First-principles data

Formula  Space group  Case  expt.  Method  Result
HfVO4  P21/c  -  -  DFT-PBEsol  lattice constant a 5.527 Å; cell parameter along the b axis 4.702 Å; lattice parameter c 5.545 Å; theoretical density 7.368 g/cm3; mean NN distance 1.936 Å; β (conventional cell) 113.4 °
trigonal W2SSe3  P3m1  vanadium-for-tungsten substitution (next to 3 S and 3 Se), on 1 of 8 sublattice sites  -  r2SCAN+D3(BJ)  lattice constant a 3.273 Å; lattice parameter c 12.73 Å; average of the 6 shortest interatomic distances from the doping site 2.425 Å; ΔV_atom/V_atom -0.757 %
monoclinic PbGeO2  Pc  -  -  rev-vdW-DF2  lattice constant a 4.973 Å; cell parameter along the b axis 5.520 Å; lattice parameter c 5.179 Å; theoretical density 7.291 g/cm3; mean NN distance 2.004 Å; β (conventional cell) 92.59 °
δ-tungsten mononitride  -  -  a = 2.893, c = 2.826 Å (delta, hexagonal), density 15940 kg/m³ (hexagonal)  DFT-PBE  lattice constant a 2.862 Å; lattice parameter c 2.908 Å; theoretical density 15.93 g/cm3; mean NN distance 2.201 Å; minimum distance between any two atoms 2.201 Å
hexagonal TiS (titanium monosulphide)  P-6m2  -  a = 3.287, c = 3.21 Å (powder); TiS (hexagonal, P63/mmc): density 4.46 g/cm³ (theoretical density)  DFT (LDA)  lattice constant a 3.199 Å; lattice parameter c 3.164 Å; theoretical density 4.733 g/cm3; mean NN distance 2.432 Å; minimum distance between any two atoms 2.432 Å
rhombohedral cadmium metastannate  -  -  a = 5.453, c = 14.96 Å (ilmenite, 298 K); CdSnO3 (perovskite type, Pnma): density 7.615 g/cm³ (X-ray cell volume)  DFT-PBEsol  lattice constant a 5.482 Å; lattice parameter c 14.96 Å; theoretical density 7.144 g/cm3; mean NN distance 2.091 Å; minimum distance between any two atoms 2.059 Å
trigonal WMoSe3Te  P3m1  -  -  r2SCAN+D3(BJ)  lattice constant a 3.357 Å; lattice parameter c 26.64 Å
trigonal Al3AsSb2  P3m1  silicon-for-antimony substitution (site 4 of 4), x_Si = 6.25%  -  DFT-PBEsol  lattice constant a 4.210 Å; lattice parameter c 20.94 Å; average of the 4 shortest interatomic distances from the doping site 2.438 Å; ΔV_atom/V_atom -1.226 %
Co3NiSi8  I4/mmm  -  -  DFT-PBEsol  lattice constant a 5.325 Å; lattice parameter c 10.63 Å
orthorhombic ZrSnS4  Imma  -  -  DFT (LDA)  lattice constant a 7.196 Å; cell parameter along the b axis 7.216 Å; lattice parameter c 10.34 Å; theoretical density 4.185 g/cm3; mean NN distance 2.535 Å; minimum distance between any two atoms 2.532 Å
tetragonal Si2GeSn  P-4m2  antimony-for-tin substitution, biaxial ε∥ = +0.75% on (001), doping level 1/8  -  DFT-PBE  lattice constant a 4.156 Å; lattice parameter c 5.827 Å; average of the 4 shortest interatomic distances from the doping site 2.634 Å; ΔV_atom/V_atom 0.089 %
tetragonal Hf3Ge2  P4/mbm  scandium-for-hafnium substitution (6-fold site), on 1 of 18 sublattice sites  -  DFT (r2SCAN)  lattice constant a 7.119 Å; lattice parameter c 3.710 Å; average of the 6 shortest interatomic distances from the doping site 2.810 Å; ΔV_atom/V_atom 0.322 %
tetragonal AlPO4 (aluminium orthophosphate)  I-4  silicon-for-phosphorus substitution, on 1 of 5 sublattice sites  -  DFT-PBEsol  lattice constant a 5.138 Å; lattice parameter c 7.524 Å; average of the 4 shortest interatomic distances from the doping site 1.618 Å; ΔV_atom/V_atom 4.928 %
orthorhombic GeSn3O8  Immm  phosphorus-for-oxygen substitution (site 3 of 3), on 1 of 16 sublattice sites  -  DFT (r2SCAN)  lattice constant a 6.348 Å; cell parameter along the b axis 6.885 Å; lattice parameter c 6.675 Å; average of the 3 shortest interatomic distances from the doping site 2.306 Å; ΔV_atom/V_atom 6.271 %
rhombohedral Sb2Te3 (diantimony tritelluride)  R-3m  -  a = 4.25, c = 30.48 Å (hexagonal)  PBE+D3(BJ)  lattice constant a 4.278 Å; lattice parameter c 29.74 Å
monoclinic In5NAs4  Cm  -  -  DFT (r2SCAN)  lattice constant a 7.226 Å; cell parameter along the b axis 4.172 Å; lattice parameter c 17.26 Å